Simulation summary

1. antifluorite Be2C: HSE06@PBE calculated band gap 1.92 eV
2. L12-ordered Au3Ag: SCAN (remark: doubtful: it includes the strain energy of another functional's geometry) ΔE_mix vs. Fm-3m Au and Fm-3m Ag -67.98 meV per atom
3. WSiAs (No. 129): GGA-PBE cell volume per atom 15.6 Å³/atom
4. cesium chloride CsCl (No. 216): GGA-PBE ΔH_f -1.93 eV/atom [experiment: CsCl (alpha): formation enthalpy = -442.83 kJ/mol, or -2.2948 eV/atom (298.15 K)]
5. cubic Laves phase Al2Y: LAK ΔH_f -0.59 eV/atom [experiment: formation enthalpy = -151 kJ/mol (298 K)]
6. hexagonal diamond Si: GGA-PBEsol cell volume per atom 20.0 Å³/atom [experiment: Si (Fd-3m): volume = 20.02 Å³/atom (diffraction)]
7. 2H-SiC (P63mc): GGA-PBEsol min. optical phonon freq. at Γ (imag. as negative) 255.3 cm-1, average lattice thermal conductivity at 300 K 482.8 W/(m K), lattice thermal conductivity κ_⊥ (normal to c) at 300 K 503.1 W/(m K), c-axis component of the lattice thermal conductivity tensor at 300 K 442.4 W/(m K), isotopically pure lattice thermal conductivity κ_pure at 300 K, averaged over x, y and z 545.7 W/(m K) [experiment: SiC (4H, P63mc): thermal conductivity = 345 W/(m K) (single crystal, along c, 300 K, semi-insulating); SiC (6H, P63mc): thermal conductivity = 4.9 W/(cm K), or 490 W/(m K) (298 K), thermal conductivity = 4.9 W/(cm K) (in the basal plane, 298 K)]
8. HfSeTe (R3m): PBE+D3(BJ) (remark: doubtful) average DOS within approximately ±0.2 eV of the Fermi level 0.273 states/eV per atom
9. K4ZnP2 (R-3m): r²SCAN (remark: doubtful: it includes the strain energy of another functional's geometry) ΔH_f -0.53 eV/atom
10. CrB-type NiB, under biaxial strain of +3% in the (001) plane, other dimensions fixed: LDA (VWN) average DOS within approximately ±0.2 eV of the Fermi level 0.315 states/eV per atom, average v_F 4.263 10⁵ m/s
11. NbIr intermetallic (No. 51): PBEsol+SOC average DOS within approximately ±0.2 eV of the Fermi level 0.953 states/eV per atom, average v_F 4.045 10⁵ m/s
12. AgAl4 intermetallic (No. 87), using the CuAl4 cell parameters: GGA-PBEsol average DOS within approximately ±0.2 eV of the Fermi level 0.340 states/eV per atom, unscreened plasma energy averaged over polarisation directions 9.528 eV, free-carrier plasma energy in the ab plane 9.109 eV, c-axis unscreened plasma energy 10.31 eV, mean ρ_0 × λ over crystal directions 7.026 10⁻¹⁶ Ω m², ρλ perpendicular to the c-axis 7.805 10⁻¹⁶ Ω m²
13. CsBr2F (No. 123), biaxial ε_∥ = +2%, (001) plane: HSE06@PBE calculated min. direct gap 3.201 eV
14. sodium niobium nitride NaNbN2 (No. 166): GGA-PBEsol (remark: doubtful) hole conductivity effective mass (directional harmonic mean) 0.312 m_e
15. tantalum carbide TaC2 (No. 191): TPSS average DOS within approximately ±0.2 eV of the Fermi level 0.436 states/eV per atom, average v_F 7.852 10⁵ m/s
16. B2 AlCo, +0.75% strain applied along the [110] axis: GGA-PBE min. optical phonon freq. at Γ (imag. as negative) 323.4 cm-1